Simulation summary

compound	space group	system	theory	remark	result	experiment
ScGe₂NbO₈	I4̄	-	CAM-B3LYP	-	lowest optical phonon at the zone centre (negative if imaginary) 171.5 cm⁻¹	-
Pb₆S₃SeTe₂	C2/m	+1.8% [010]/[100] shear strain	PET-OMat-S (machine-learned potential)	-	lowest optical phonon at the zone centre (negative if imaginary) -25.78 cm⁻¹	-
MgBa₄Se₅	R3̄m	-	PET-OMAD-S (machine-learned potential)	-	bulk modulus 42 GPa	-
ZrMgNa₂Te₄	P2/m	-	PET-OMAD-S (machine-learned potential)	-	volume 28.2 Å³/atom	-
Ba3SrSi8	R32	-	PBEsol	-	formation energy -0.43 eV/atom	-
sulfur(IV) oxide (SO₂)	P4₂/mbc	-	CHGNet 0.3.0+D3(BJ) (machine-learned potential)	-	lowest optical phonon at the zone centre (negative if imaginary) -386.2 cm⁻¹	-
PbFCl-type lanthanum fluoride selenide	P4/nmm	-	PBEsol	doubtful	mean electronic relative permittivity 6.643; mean lattice thermal conductivity at 300 K 4.189 W/(m K); lattice thermal conductivity across the c axis at 300 K 4.368 W/(m K); lattice thermal conductivity along the c axis at 300 K 3.829 W/(m K); mean lattice thermal conductivity at 300 K with a single isotope of each element 4.229 W/(m K); long-wavelength refractive index (mean over directions) 2.578	-
Co₂LuGe₂	Fmmm	-	HISS	-	calculated band gap 0.00 eV	-
RuTa₂Ti	Immm	-	PBEsol	-	density of states within about 0.2 eV of the Fermi level 0.589 states/eV per atom; mean Fermi velocity 5.096 10⁵ m/s; shear modulus (Hill average) 100.3 GPa; Young's modulus (Hill average) 260.4 GPa; Drude plasma energy (mean over directions) 5.612 eV; resistivity times mean free path, ρλ (mean over directions) 9.525 10⁻¹⁶ Ω m²	-
GaAlS3	Cc	+1.5% uniaxial strain along [001], other dimensions held	r2SCAN	-	static dielectric constant 8.5	-
Mg3Pt2ZnSi2	P3m1	-	PBEsol	-	elastic constant C33 185.1 GPa; elastic constant C44 47.91 GPa; Poisson's ratio (Hill average) 0.280; longitudinal speed of sound in a polycrystal 5.076 km/s; transverse speed of sound in a polycrystal 2.805 km/s; elastic Debye temperature 367.8 K	-
NbTaCN	P6₃mc	-	MACE-MPA-0 (machine-learned potential)	-	lowest optical phonon at the zone centre (negative if imaginary) 65.59 cm⁻¹	-
yttrium orthovanadate (YVO₄)	I4₁/amd	-	revTPSS	-	calculated band gap 3.03 eV	band gap 3.5 eV
ordered Si₀.₂₅Ge₀.₇₅SSe	P1	-	HSE06+D3(BJ)	doubtful	hole mass (harmonic mean over directions) 0.863 m_e	-
Ir₂CaSiGe	I4mm	-	HSE06	-	density of states within about 0.2 eV of the Fermi level 0.210 states/eV per atom; shear modulus (Hill average) 92.53 GPa; Young's modulus (Hill average) 228.1 GPa; elastic constant C11 291.4 GPa; elastic constant C12 103.5 GPa; elastic constant C13 74.82 GPa	-
Mg2ZnSe2Te	I-4m2	-	PBEsol	without LO-TO splitting	highest zone-center phonon frequency 317 cm-1	-
IGZO (InGaZnO₄)	R3m	uniaxial [0001] strain of +2%	r2SCAN	without LO-TO splitting	highest zone-center phonon frequency 629 cm-1	-
GaIn₃N₂SbP	Cm	-	optPBE-vdW	-	density of states within about 0.2 eV of the Fermi level 0.132 states/eV per atom	-
barium thiosilicate (Ba₂SiS₄)	Ama2	-	PBEsol	-	volume 27.4 Å³/atom	-
Al₃VNb₂	C2/m	-	PET-OMat-S (machine-learned potential)	doubtful: the cell and its end members may not have kept one structure	energy of mixing from VAl and NbAl in the Cmmm structure 7.340 meV/atom	-
AuBiOSe	Cmme	-	r2SCAN+SOC	-	density of states within about 0.2 eV of the Fermi level 0.028 states/eV per atom	-
gamma-indium monoselenide	R3m	P = 2 GPa	r2SCAN+D3(BJ)	-	lattice constant a 3.969 Å; lattice constant c 24.46 Å; density 5.785 g/cm³; mean distance to the nearest neighbour 2.623 Å; shortest distance from In to its first shell of neighbours 2.622 Å; longest distance from In to its first shell of neighbours 2.755 Å	InSe (rhombohedral, R3m) at ambient pressure: density 5.59 g/cm³; InSe (γ, R3m) at ambient pressure: a = 4.002, c = 24.961 Å (single crystal)
BiSc₄Sb₃Se₄	I4mm	-	N12	-	density of states within about 0.4 eV of the Fermi level 0.434 states/eV per atom; energy of mixing from ScSbSe and ScBiSe in the P4/nmm structure 2.748 meV/atom	-
Au₂SbAsS₄	P1	-	OFR2	-	volume 24.6 Å³/atom	-
WZ indium(III) phosphide	-	-4.5% equibiaxial strain in (101̄0)	GFN1-xTB (tight binding)	-	volume 25.5 Å³/atom	unstrained InP (F-43m): volume 25.03 Å³/atom (diffraction)
ordered Ga₀.₈Al₀.₂P₀.₂As₀.₈	R3m	-	PBEsol	-	transverse speed of sound in a polycrystal 3.038 km/s; elastic Debye temperature 357.3 K	-
AlPS4	P222	-	PBEsol+D3	doubtful: it includes the strain energy of another functional's geometry	energy relative to the I-4 structure 34.18 meV/atom	-
AlCdPSe	R3m	-	PET-MAD-S 1.6 (machine-learned potential)	-	shear modulus (Hill average) 29.52 GPa; Young's modulus (Hill average) 76.92 GPa; elastic constant C11 106.8 GPa; elastic constant C12 41.22 GPa; elastic constant C13 39.88 GPa; elastic constant C33 131.7 GPa	-
Zn₂Ni₃Fe₃C₂	Fmmm	-	PET-OMat-S (machine-learned potential)	-	transverse speed of sound in a polycrystal 3.372 km/s; elastic Debye temperature 510.7 K	-
Zn₄O₃S	I4̄2m	-	DD-r2SCANH	-	calculated band gap 2.96 eV	-
tin diiodide (SnI₂)	P3m1	at the lattice parameters of PbI₂	LDA	-	lowest optical phonon at the zone centre (negative if imaginary) 14.43 cm⁻¹	-
AgVTi₂	P4₂/mmc	-	PET-MAD-S 1.6 (machine-learned potential)	-	volume 15.8 Å³/atom	-